Computed values

## rhombohedral Br6 Cu1 Hf1 Li1 (space group No. 146)
rVV10 results
remark: without LO-TO splitting
maximum zone-center phonon frequency (no LO-TO splitting): 240 cm⁻¹

## tetragonal Ca1 Ga2 Te4 (space group No. 111)
PET-OMat-S (machine-learned potential) results
remark: without LO-TO splitting
maximum zone-center phonon frequency (no LO-TO splitting): 223 cm⁻¹

## orthorhombic Co2 N1 (space group No. 58), +5.4% shear, axes [001] and [100]
HSE06 results
remark: without LO-TO splitting
maximum zone-center phonon frequency (no LO-TO splitting): 651 cm⁻¹

## tetragonal In2 P4 Si1 Zn1 (space group No. 121)
HSE06 results
remark: without LO-TO splitting
maximum zone-center phonon frequency (no LO-TO splitting): 461 cm⁻¹

## tetragonal Ba2 Nb1 O4 (space group No. 139)
PBEsol results
remark: without LO-TO splitting
maximum zone-center phonon frequency (no LO-TO splitting): 538 cm⁻¹

## MgHgZn2Te4 (space group P3m1), -2% biaxial strain in the (0001) plane
HSE06 results
remark: without LO-TO splitting
maximum zone-center phonon frequency (no LO-TO splitting): 281 cm⁻¹

## trigonal Pt5 S3 Se5 Te2 (space group No. 156), -3% (0001) biaxial strain, out-of-plane dimension fixed
r2SCAN+D3(BJ) results
remark: without LO-TO splitting
maximum zone-center phonon frequency (no LO-TO splitting): 326 cm⁻¹

## trigonal C1 Hf1 In1 Ta1 (space group No. 164)
PBEsol results
remark: without LO-TO splitting
maximum zone-center phonon frequency (no LO-TO splitting): 652 cm⁻¹

## tetragonal Cs3 Rb1 Te2 (space group No. 115), -0.75% equibiaxial strain in (001)
vdW-DF3-opt1 results
remark: without LO-TO splitting
maximum zone-center phonon frequency (no LO-TO splitting): 86 cm⁻¹

## Ba2OsH6 (space group Fm-3m)
HSE06 results
remark: without LO-TO splitting
maximum zone-center phonon frequency (no LO-TO splitting): 1867 cm⁻¹

## monoclinic Be2 Cd1 Se4 Zn1 (space group No. 7)
r2SCAN results
remark: without LO-TO splitting
maximum zone-center phonon frequency (no LO-TO splitting): 504 cm⁻¹

## rhombohedral B2 Ge1 O6 Pb1 (space group No. 148)
HSE06 results
remark: without LO-TO splitting
maximum zone-center phonon frequency (no LO-TO splitting): 1255 cm⁻¹

## rhombohedral Nb1 O6 Rb2 Ta1 (space group No. 160)
PBEsol results
remark: without LO-TO splitting
maximum zone-center phonon frequency (no LO-TO splitting): 862 cm⁻¹

## trigonal Se2 Si1 (space group No. 164)
optB88-vdW results
remark: without LO-TO splitting
maximum zone-center phonon frequency (no LO-TO splitting): 450 cm⁻¹
measured: Se2 Si1 (bulk chain structure of edge-sharing tetrahedra, Ibam): highest zone-centre phonon = 515 cm⁻¹ (Raman)

## trigonal Mg2 P2 Sr1 (space group No. 164), uniaxially strained by +2.4% along [0001]
r2SCAN results
remark: without LO-TO splitting
maximum zone-center phonon frequency (no LO-TO splitting): 314 cm⁻¹

## trigonal C3 Hf2 Mo1 (space group No. 156)
PET-OMat-S (machine-learned potential) results
remark: without LO-TO splitting
maximum zone-center phonon frequency (no LO-TO splitting): 652 cm⁻¹

## Ti6PdPt (space group Pm-3)
r2SCAN results
remark: without LO-TO splitting
maximum zone-center phonon frequency (no LO-TO splitting): 299 cm⁻¹

## tetragonal Ag1 F1 Pb1 Se1 (space group No. 129), -1.5% equibiaxial strain in (001)
N12 results
remark: without LO-TO splitting
maximum zone-center phonon frequency (no LO-TO splitting): 246 cm⁻¹

## CsRbH2 (space group R3m)
MACE-MPA-0 (machine-learned potential) results
remark: without LO-TO splitting
maximum zone-center phonon frequency (no LO-TO splitting): 755 cm⁻¹

## orthorhombic Cu1 La1 Sr1 (space group No. 63)
PBEsol results
remark: without LO-TO splitting
maximum zone-center phonon frequency (no LO-TO splitting): 146 cm⁻¹

## triclinic Ge4 P4 Ru1 (space group No. 1)
PET-MAD-S 1.6 (machine-learned potential) results
remark: without LO-TO splitting
maximum zone-center phonon frequency (no LO-TO splitting): 381 cm⁻¹

## HfTiWSn (space group P4mm)
HSE06 results
remark: without LO-TO splitting
maximum zone-center phonon frequency (no LO-TO splitting): 275 cm⁻¹

## rhombohedral Al3 Ga1 Nb2 (space group No. 166), at p = 9 GPa
PBEsol results
remark: without LO-TO splitting
maximum zone-center phonon frequency (no LO-TO splitting): 585 cm⁻¹

## rhombohedral Al3 Ga2 P1 Sb4 (space group No. 160)
r2SCAN results
remark: without LO-TO splitting
maximum zone-center phonon frequency (no LO-TO splitting): 419 cm⁻¹

## rhombohedral Hf2 Mo2 V1 (space group No. 166), uniaxially strained by +3.6% along [11-20]
HSE06 results
remark: without LO-TO splitting
maximum zone-center phonon frequency (no LO-TO splitting): 235 cm⁻¹

## cubic C1 Hf3 Zr1 (space group No. 221)
PBEsol results
remark: without LO-TO splitting
maximum zone-center phonon frequency (no LO-TO splitting): 512 cm⁻¹

## ZrSi4C5 (space group P3m1)
PBEsol results
remark: without LO-TO splitting
maximum zone-center phonon frequency (no LO-TO splitting): 882 cm⁻¹

## hexagonal InGaO3, uniaxially strained by -1.5% along [11-20]
r2SCAN results
remark: without LO-TO splitting
maximum zone-center phonon frequency (no LO-TO splitting): 673 cm⁻¹

## Zr2TaSiC4 (space group P3m1), +1.5% biaxial strain in the (11-20) plane
MACE-MPA-0 (machine-learned potential) results
remark: without LO-TO splitting
maximum zone-center phonon frequency (no LO-TO splitting): 633 cm⁻¹

## hexagonal S1 Zn1 (space group No. 186), +3% equibiaxial strain in (0001)
r2SCAN results
remark: without LO-TO splitting
maximum zone-center phonon frequency (no LO-TO splitting): 333 cm⁻¹
measured: unstrained S1 Zn1 (F-43m): highest zone-centre phonon = 277 cm⁻¹ (Raman scattering at room temperature)

## orthorhombic Cu1 Ni1 Ru1 Ta1 (space group No. 47), -2.4% equibiaxial strain in (001)
PBEsol results
remark: without LO-TO splitting
maximum zone-center phonon frequency (no LO-TO splitting): 264 cm⁻¹

## monoclinic Ir1 Li4 O4 (space group No. 12)
PBEsol results
remark: not the ground state; without LO-TO splitting
maximum zone-center phonon frequency (no LO-TO splitting): 773 cm⁻¹